DFT results

PET-OMat-S (machine-learned potential) gives In₂B₂P₃As [Pm, #6] a lowest optical phonon at the zone centre (negative if imaginary) of 20.34 cm⁻¹. r2SCAN predicts that W₃MoSi₈ (tungsten molybdenum silicide) [P2/m, #10] (biaxially strained by +3% in the (010) plane, cell otherwise fixed) has a mean distance to the nearest neighbour of 2.625 Å, a shortest distance from Mo to its first shell of neighbours of 2.624 Å and a longest distance from Mo to its first shell of neighbours of 2.706 Å. PBE predicts that B₁₂PbSn [P4/mmm, #123] (at 6 GPa) has a volume of 10.3 Å³/atom. PBEsol predicts that cubic K3Bi [Fm-3m] has a volume of 39.1 Å³/atom. In the lab, K3Bi (P63/mmc) shows a volume of 45.17 Å³/atom (diffraction). PBEsol gives AlInGa₂S₆ (aluminum indium gallium sulfide) [R3, #146] (ε_biax = -1.2% in the (0001) plane) a hole mass (harmonic mean over directions) of 0.584 m_e, an energy relative to the unstrained cell of 3.525 meV/atom and a mean in-plane stress, positive in tension of -2.407 GPa. PBEsol gives La₂BiSb₃ (lanthanum bismuth antimonide) [Aem2, #39] a formation energy of -0.84 eV/atom. PBE+D3(BJ) gives ZnTeCl [P2₁/m, #11] (remark: doubtful: it relaxed to a cell whose proportions differ from the given one's by over 8%) a volume of 26.9 Å³/atom. PBE gives PbAs₂O₆ [P3̄1m, #162] (at 10 GPa) a computed band gap of 1.91 eV. HSE06@PBE gives a freestanding sheet of GaSe (gallium selenide) (-0.5% uniaxial strain along the shortest lattice vector) a computed smallest direct gap of 2.729 eV. PBEsol predicts that Ba₂ZrSnO₆ (barium zirconium tin oxide) [P4/mmm, #123] (under uniaxial strain of +1% in the [110] direction) has a volume of 14.4 Å³/atom. PBEsol gives Ge₂N₂O [Cmc2₁, #36] (remark: doubtful) a mean distance to the nearest neighbour of 1.804 Å and a mean distance from the Ge site to its 4 nearest neighbours of 1.829 Å. PBE gives GeScSbTe₄ [I4̄m2, #119] a density of 5.706 g/cm³, a mean distance to the nearest neighbour of 2.954 Å, a lattice constant a of 6.027 Å, a lattice constant c of 12.01 Å and a mean distance from the Sc site to its 6 nearest neighbours of 2.988 Å.